Ra$_{2}$Sc$_{2}$O$_{5}$ (radium scandium oxide) [Pbam, #55] by DFT (r2SCAN) → modulus of rigidity 54 GPa, modulus of elasticity in tension 139 GPa
Ag$_{2}$AsSe$_{3}$ [P2$_{1}$/c, #14] by r2SCAN+rVV10 → V/N 23.9 Å^3/atom
Sr3In [P63/m] by DFT (r2SCAN) → volumetric mass density 3.63 g/cm³, energy above the convex hull of competing phases 10 meV/atom, cohesive energy (E$_{coh}$) 2.28 eV atom⁻¹, density of states at the Fermi energy 0.55 per eV per atom
SrPtAs (strontium platinum arsenide) [P2$_{1}$3, #198], (100) facet by r2SCAN+rVV10 → vacuum work function 3.34 eV
Cl$_{6}$Hg$_{3}$Se$_{2}$Zr [P2$_{1}$/c, #14] by r2SCAN+rVV10 → modulus of rigidity 10 GPa, modulus of elasticity in tension 27 GPa
NaNd(CO3)2 [Pmc21] by r2SCAN+rVV10 → formation energy per atom -2.33 eV atom⁻¹
Dy$_{3}$Pd$_{2}$Ga$_{9}$ intermetallic [Immm, #71] by DFT (r2SCAN) (remark: 4f moments left out) → magnetic moment 0.00 μB/atom
Ag$_{3}$BiTe$_{4}$ (silver bismuth telluride) [C2/m, #12] by Meep, on r2SCAN+rVV10 → WGP ER (λ = 248 nm) 18.6 dB, wire-grid transmittance T at λ = 248 nm 43 %
TiIr$_{3}$Al$_{2}$ intermetallic [P4/mmm, #123] by a learned potential, at 300 K with vibrations, on a structure that the potential relaxed and DFT didn't → vibrationally corrected equilibrium volume at 300 K (machine learning interatomic potential) 13.89 Å^3/atom
CsIr$_{2}$P$_{2}$ (cesium iridium phosphide) [I4/mmm, #139] by DFT (r2SCAN) → volumetric mass density 8.52 g/cm³, energy above the convex hull of competing phases -124 meV/atom, density of states at the Fermi energy 0.22 per eV per atom
YTaRu$_{2}$ intermetallic [P4/mmm, #123] by DFT (r2SCAN) → magnetic moment 0.00 μB/atom
Bi$_{2}$MgSnO$_{6}$ (bismuth magnesium tin oxide) [R3, #146] by r2SCAN with the gap of HSE06, with independent particles → film k at 248 nm 0.74, optical constant n of the film at a wavelength of 248 nm 3.03
Cd$_{5}$OS$_{4}$ [I$\bar{4}$, #82], temperature: 300 by Boltzmann equation in r2SCAN → κ$_{l}$,avg (300 K, phonon BTE, r2SCAN) 6.59 W/(m K), lowest directional κ$_{L}$ at 300 K (r2SCAN) 5.52 W/(m K), κ$_{L}$,max/κ$_{L}$,min at 300 K (r2SCAN, BTE) 1.29, r2SCAN BTE mode-averaged phonon linewidth normalized by frequency at 300 K 1.00 %, relative coherence contribution to the lattice thermal conductivity at 300 K (BTE, r2SCAN) 1.66 %
m-hafnia by hybrid DFT (HSE06) → V/N 11.6 Å^3/atom; vs experiment: volume = 11.53 Å³/atom (diffraction)
KAgHfTe$_{3}$ (potassium silver hafnium telluride) [P2$_{1}$/m, #11] by DFT (r2SCAN) → volumetric mass density 6.25 g/cm³, energy above the convex hull of competing phases -36 meV/atom, cohesive energy (E$_{coh}$) 3.73 eV atom⁻¹
AlSiCN [P3m1] by DD-RSH-CAM → computed difference between the lowest direct and fundamental band gaps (E$_{dir}$ − E$_{g}$) in DD-RSH-CAM 0.83 eV
BaRh$_{3}$Ga$_{2}$ intermetallic [P6/mmm, #191], (30$\bar{3}$1) facet by DFT (r2SCAN) → vacuum work function 3.53 eV
Ni6Zn5Al [P2/m], (121) surface, no spin by DFT (r2SCAN) → E$_{surf}$ 1.68 J/m²
TiVP (titanium vanadium phosphide) [Pnma, #62], (210) facet by DFT (r2SCAN) → E$_{surf}$ 2.15 J/m²
CsAgTe$_{3}$ (cesium silver telluride) [C2/c, #15] by hybrid DFT (HSE06) → computed direct band gap 1.23 eV
K2Nb3Cl9 [C2/m] by r2SCAN+rVV10 → computed bandgap 1.17 eV
YNiSi [P4/nmm] by Meep, on r2SCAN → WGP ER (λ = 365 nm) 24.6 dB, wire-grid transmittance T at λ = 365 nm 66 %
HfTi$_{2}$C$_{3}$ (hafnium titanium carbide) [Immm, #71] by DFT (r2SCAN) → formation energy per atom -0.97 eV atom⁻¹
YAlSe$_{3}$ (yttrium aluminum selenide) [Pm, #6] by DFT (r2SCAN) → V/N 28.4 Å^3/atom
W$_{2}$NiP$_{3}$ (tungsten nickel phosphide) [C2/m, #12] by DFT (r2SCAN) → formation energy per atom -0.43 eV atom⁻¹
Mg$_{7}$Al$_{22}$O$_{40}$ (magnesium aluminum oxide) [Cm, #8] by r2SCAN0 → computed direct band gap 7.05 eV, volumetric mass density 3.68 g/cm³, energy above the convex hull of competing phases 44 meV/atom
NaInTe$_{2}$ (sodium indium telluride) [I4/mcm, #140] by r2SCAN+rVV10 → magnetic moment 0.00 μB/atom
HfZr$_{2}$Se$_{6}$ (hafnium zirconium selenide) [P$\bar{3}$m1, #164] by hybrid DFT (HSE06) → computed bandgap 0.86 eV
Mn$_{2}$InMo$_{3}$Se$_{8}$ (manganese indium molybdenum selenide) [R$\bar{3}$m, #166] by r2SCAN, with HSE06's ε∞ → highest zone-centre vibrational frequency including the LO shift 253 1/cm, maximum principal refractive index n$_{max}$ 2.90
Sc4Ga4O11 [P1] by r2SCAN+rVV10 → K$_{0}$ 145 GPa
Pr$_{3}$Co$_{13}$B$_{2}$ (praseodymium cobalt boride) [P6/mmm, #191], (0001) facet by DFT (r2SCAN) → E$_{surf}$ 1.89 J/m²
Ti$_{2}$B$_{3}$ (titanium boride) [Cmcm, #63], (010) facet by DFT (r2SCAN) → E$_{surf}$ 2.47 J/m²